{"compound": "In3O4", "space_group": "#227", "method": "hybrid DFT (HSE06)", "enthalpy of formation [eV/atom]": -1.42}
{"compound": "InGa15Te8Se32", "space_group": "#82", "method": "HSEsol", "enthalpy of formation [eV/atom]": -0.51}
{"compound": "ordered Mg0.5Cd0.5Te", "space_group": "#115", "method": "DFT (r2SCAN)", "enthalpy of formation [eV/atom]": -0.81}
{"compound": "SrCu3Sb2", "space_group": "C2/m", "method": "DFT (r2SCAN)", "enthalpy of formation [eV/atom]": -0.38}
{"compound": "TiGeSe", "space_group": "P4/nmm", "method": "DFT (r2SCAN)", "enthalpy of formation [eV/atom]": -0.86}
{"compound": "In3Te2Se2", "space_group": "C2/m", "method": "r²SCAN+rVV10", "enthalpy of formation [eV/atom]": -0.51}
{"compound": "InO (indium(II) oxide)", "space_group": "#139", "method": "DFT (r2SCAN)", "enthalpy of formation [eV/atom]": -1.55}
{"compound": "NaLa12Ag3Ge4S28", "space_group": "#143", "method": "r²SCANh", "enthalpy of formation [eV/atom]": -1.84}
{"compound": "hcp hafnium metal", "system": "NSP calculation", "method": "DFT (r2SCAN)", "enthalpy of formation [eV/atom]": 0.00}
{"compound": "AuSbS", "space_group": "#62", "method": "DFT (r2SCAN)", "enthalpy of formation [eV/atom]": 0.01}
{"compound": "Hf3FeN", "space_group": "Cmcm", "method": "DFT (r2SCAN)", "enthalpy of formation [eV/atom]": -0.89}
{"compound": "ZrTaN", "space_group": "#129", "system": "NSP calculation", "method": "r²SCAN+rVV10", "enthalpy of formation [eV/atom]": -1.32}
{"compound": "Ag16Be7Ge8VS32", "space_group": "I-4", "method": "r²SCANh", "enthalpy of formation [eV/atom]": -0.55}
{"compound": "KBi2CuS4", "space_group": "#36", "method": "r²SCAN+rVV10", "enthalpy of formation [eV/atom]": -0.66}
{"compound": "Ba2DyBiO6", "space_group": "C2/m", "method": "DFT (r2SCAN)", "enthalpy of formation [eV/atom]": -2.68}
{"compound": "CaZnBi2", "space_group": "#139", "method": "DFT (r2SCAN)", "enthalpy of formation [eV/atom]": -0.45}
{"compound": "Sc5Hf5Si6", "space_group": "#38", "method": "DFT (r2SCAN)", "enthalpy of formation [eV/atom]": -0.79}
{"compound": "Ag2HgSnS4", "space_group": "#121", "method": "hybrid DFT (HSE06)", "enthalpy of formation [eV/atom]": -0.32}
{"compound": "TaAs", "space_group": "I41md", "method": "DFT (r2SCAN)", "enthalpy of formation [eV/atom]": -0.63}
{"compound": "In2SbTe", "space_group": "P4/mmm", "method": "r²SCAN+rVV10", "enthalpy of formation [eV/atom]": -0.25}
{"compound": "Y3Rh2Si3", "space_group": "#63", "method": "DFT (r2SCAN)", "enthalpy of formation [eV/atom]": -1.06}
{"compound": "marcasite-type RuSb2", "space_group": "Pnnm", "method": "r²SCANh", "enthalpy of formation [eV/atom]": -0.37, "observed": "formation enthalpy -50.39 kJ/mol (powder, high-temperature direct synthesis calorimetry)"}
{"compound": "NaTeF5 (sodium pentafluorotellurate(IV))", "space_group": "#62", "method": "r²SCAN+rVV10", "enthalpy of formation [eV/atom]": -2.55}
{"compound": "Ba2Mg3F10", "space_group": "#12", "method": "r²SCAN+rVV10", "enthalpy of formation [eV/atom]": -4.04}
{"compound": "HfCd7Sn8Sb8As8", "space_group": "#1", "method": "r²SCAN+rVV10", "enthalpy of formation [eV/atom]": -0.08}
{"compound": "Pr3TlN", "space_group": "#221", "method": "DFT (r2SCAN)", "enthalpy of formation [eV/atom]": -0.94}
{"compound": "BaSeF", "space_group": "#64", "method": "HSEsol", "enthalpy of formation [eV/atom]": -2.82}
{"compound": "La5ZnTe4", "space_group": "I4/m", "method": "r²SCAN+rVV10", "enthalpy of formation [eV/atom]": -1.53}
{"compound": "tetragonal zirconium oxide", "method": "DFT (r2SCAN)", "enthalpy of formation [eV/atom]": -3.71, "observed": "ZrO2 (baddeleyite, P21/c): formation enthalpy -258.2 kcal/mol, or -3.732 eV/atom"}
{"compound": "Ag8CrSn3Te4S8", "space_group": "#42", "method": "r²SCAN+rVV10", "enthalpy of formation [eV/atom]": -0.23}
{"compound": "Cu2GaAlSe4", "space_group": "#82", "method": "hybrid DFT (HSE06)", "enthalpy of formation [eV/atom]": -0.72}
{"compound": "Mo2O4(PO4)", "space_group": "P212121", "method": "r²SCAN+U", "enthalpy of formation [eV/atom]": -2.10}